Calculated properties

Calculations on a neutral O interstitial defect in Na2Be3S4 in P-6m2, no. 187 (calculated in a cell of 27 atoms) with PBEsol+D3(BJ) yield a calculated widest DOS gap near the Fermi level E_F of 2.490 eV and a calculated electronic gap between occupied and empty levels of 2.490 eV. With DFT-LDA, we obtain for a neutral Ge antisite on the Si site (site 2 of 3) in Ge7Si3 in Cm, no. 8 (calculated in a cell of 30 atoms) a calculated widest DOS gap near the Fermi level E_F of 0.322 eV and a calculated electronic gap between occupied and empty levels of 0.322 eV. Calculations on Sc-site Hf (site 2 of 2) in ScAl3N4 in Cm, no. 8 (substituted fraction x = 1/4) with WC yield a calculated widest DOS gap near the Fermi level E_F of 2.994 eV and a calculated electronic gap between occupied and empty levels of 0.000 eV. Calculations on WO3 in P4/nmm with r²SCAN yield a calculated widest DOS gap near the Fermi level E_F of 0.562 eV and a calculated electronic gap between occupied and empty levels of 0.562 eV. As measured, WO3 (monoclinic) has a band gap of 2.6 eV (approximate value). With GGA-PBE, we obtain for Ag-site Pb in Li4AgF5 in R-3m, no. 166 (substituted fraction x = 1/4) (remark: doubtful: the moment doesn't fit the electron count, so bands are partly filled on this k-mesh) a calculated widest DOS gap near the Fermi level E_F of 2.181 eV and a calculated electronic gap between occupied and empty levels of 0.000 eV. Calculations on Ge-site Ga in Ba2ZnGe2O7 in P-421m, no. 113 (substituted fraction x = 1/4) with r²SCAN yield a calculated widest DOS gap near the Fermi level E_F of 3.559 eV and a calculated electronic gap between occupied and empty levels of 0.000 eV. With GGA-PBE, we obtain for AlN a calculated widest DOS gap near the Fermi level E_F of 4.346 eV and a calculated electronic gap between occupied and empty levels of 4.346 eV. As measured, AlN (P63mc) has a band gap of 6.2 eV (2H, 300 K). With PBE+D3(BJ), we obtain for HfNCl in R-3m, no. 166 (at a (0001) biaxial strain of +1.6%, indices referred to the ordered structure's axes) a calculated widest DOS gap near the Fermi level E_F of 2.189 eV and a calculated electronic gap between occupied and empty levels of 2.189 eV. When unstrained HfNCl (β, R-3m) is measured, the band gap is 3.5 eV (indirect, approximate). With HSE06@PBE, we obtain for the neutral Li self-interstitial in Li2ClBr in P4/mmm, no. 123 (calculated in a cell of 32 atoms) a calculated widest DOS gap near the Fermi level E_F of 4.920 eV, a calculated electronic gap between occupied and empty levels of 1.302 eV, a total magnetization of the cell of 1 μ_B and a highest spin magnetic moment among all atomic sites of 0.058 μ_B. With HSEsol, we obtain for SiSSe in P3m1, no. 156 a calculated widest DOS gap near the Fermi level E_F of 1.296 eV and a calculated electronic gap between occupied and empty levels of 1.296 eV. With HSE, we obtain for Mg2Zn5O7 in R3m a calculated widest DOS gap near the Fermi level E_F of 2.801 eV and a calculated electronic gap between occupied and empty levels of 2.801 eV. With HSEsol, we obtain for wurtzite GaN in P63mc (under +0.75% of biaxial strain in the (0001) plane) a calculated widest DOS gap near the Fermi level E_F of 2.811 eV and a calculated electronic gap between occupied and empty levels of 2.811 eV. In experiments on unstrained GaN (hexagonal, P63mc), the band gap is 3.5 eV (0 K). Calculations on a neutral Ti antisite on the Sr site (site 1 of 2) in BaSr2Ti2SnO9 in P3m1, no. 156 (calculated in a cell of 30 atoms) with HSEsol (remark: doubtful: the moment doesn't fit the electron count, so bands are partly filled on this k-mesh) yield a calculated widest DOS gap near the Fermi level E_F of 2.058 eV, a calculated electronic gap between occupied and empty levels of 0.000 eV, a total magnetization of the cell of 1 μ_B and a highest spin magnetic moment among all atomic sites of 0.780 μ_B. With mBJ, we obtain for Hg-site Ag (site 2 of 5) in CdHg5Te6 in P1, no. 1 (substituted fraction x = 1/10) a calculated widest DOS gap near the Fermi level E_F of 0.562 eV and a calculated electronic gap between occupied and empty levels of 0.000 eV. Calculations on a neutral O interstitial defect in ZrSiC2 in R3m, no. 160 (calculated in a cell of 64 atoms) with HSE06@PBE yield a calculated widest DOS gap near the Fermi level E_F of 1.775 eV and a calculated electronic gap between occupied and empty levels of 1.775 eV. With r²SCAN, we obtain for Ga2Te5 in I4/m, no. 87 a calculated widest DOS gap near the Fermi level E_F of 1.285 eV and a calculated electronic gap between occupied and empty levels of 1.285 eV. In the lab, Ga2Te5 (I4/m) shows a smallest direct gap of 1.36 eV (film, optical absorption corrected for scattering). Calculations on SiC4 in R3m with DFT-LDA yield a calculated widest DOS gap near the Fermi level E_F of 0.783 eV and a calculated electronic gap between occupied and empty levels of 0.783 eV. Calculations on a S substitutional in trigonal Se in P3121, no. 152 (substituted fraction x = 1/27) with PBE0@PBE yield a calculated widest DOS gap near the Fermi level E_F of 2.348 eV and a calculated electronic gap between occupied and empty levels of 2.348 eV. As measured, undoped Se (P3121) has a band gap of 1.8 eV (298 K). Calculations on a neutral Cd interstitial in CdBiO2Br in P21/m (30-atom cell) with r²SCAN yield a calculated widest DOS gap near the Fermi level E_F of 1.359 eV and a calculated electronic gap between occupied and empty levels of 1.311 eV. In the lab, CdBiO2Br (alloy, I4/mmm) shows a band gap of 2.76 eV (nanostructure, diffuse reflectance). Calculations on Zr-site La (site 1 of 2) in Zr2TiGeO8 in Pmmm, no. 47 (x_La = 16.7%) with GGA-PBEsol yield a calculated widest DOS gap near the Fermi level E_F of 1.697 eV and a calculated electronic gap between occupied and empty levels of 0.000 eV. Calculations on a neutral In antisite on the Ga site (site 2 of 2) in InGa2AlO6 in R3, no. 146 (calculated in a cell of 40 atoms) with GGA-PBE yield a calculated widest DOS gap near the Fermi level E_F of 2.492 eV and a calculated electronic gap between occupied and empty levels of 2.492 eV. With GGA-PBEsol, we obtain for the neutral K vacancy in K2PdCl4 in P4/mmm, no. 123 ((001)-oriented, in-plane biaxial strain of +0.75%, supercell size 28 atoms) (remark: doubtful: the result may have an error that comes from the set-up or the analysis) a calculated widest DOS gap near the Fermi level E_F of 1.533 eV. In experiments on undoped K2PdCl4 (P4/mmm), the optical gap is 1.83 eV (single crystal, 8 K, optical absorption). With HSEsol, we obtain for GaInO3 in R3c a calculated widest DOS gap near the Fermi level E_F of 2.997 eV and a calculated electronic gap between occupied and empty levels of 2.997 eV. Experimentally, GaInO3 (β-Ga2O3 type, C2/m) has a band gap of 3.3 eV (approximate). Calculations on a neutral Al-on-Ga antisite in Ga2Al3Sb5 in Imm2 (30-atom cell) with PBE0@PBE yield a calculated widest DOS gap near the Fermi level E_F of 2.123 eV and a calculated electronic gap between occupied and empty levels of 2.123 eV.